First-principles data

| Compound | Space group | Case | Theory | Remark | Highest spin magnetic moment among all atomic sites [μ_B] | measured |
|---|---|---|---|---|---|---|
| O7PbTi3 | P21/m | vanadium at the Ti position (site 3 of 3), on 1 of 12 sublattice sites | DFT (PBEsol) | doubtful: differences from other cells or methods may come from unequal k-meshes, smearings or other settings | 0.669 | - |
| CrF8Sc2 | C2/m | - | N12 | - | 3.646 | - |
| MnO6RaTe | P312 | - | mBEEF | - | 2.800 | - |
| NiTa2O6 | P42/mnm | (100) surface, 7.1 Å film | HSE12s | - | 1.802 | - |
| Li3Ni2O6Sb(010) | C2/m | 4.5 Å thin film | LDA+U | - | 1.709 | - |
| NiO5Ti2(001) | Cmcm | 14.8 Å thin film | r2SCAN+rVV10 | - | 1.664 | - |
| Rb2ReCl6 | Fm-3m | (111) surface, 23.0 Å film | hybrid DFT (HSE06) | not the ground state | 2.123 | - |
| Ag2Cr2TiSe6 | P-31m | (10-10) surface, 10.8 Å film | DFT (r2SCAN) | - | 3.056 | - |
| TaMnNi14 | P4/mmm | - | hybrid DFT (HSE06) | - | 3.902 | - |
| F3O3Rb3W | R3 | H at the O position, on 1 of 9 sublattice sites | hybrid DFT (HSE06) | doubtful: two programs disagree under PBEsol | 0.409 | - |
| MnS2 | - | freestanding sheet | DFT-LDA | doubtful: the moment doesn't fit the electron count, so bands are partly filled on this k-mesh | 2.428 | - |
| CoLiO4P | C2/c | - | r2SCAN+rVV10 | - | 2.651 | CoLiO4P (olivine, orthorhombic, Pnma): ordered moment 3.54 μB (single crystal, for Co, 2 K, single-crystal neutron diffraction) |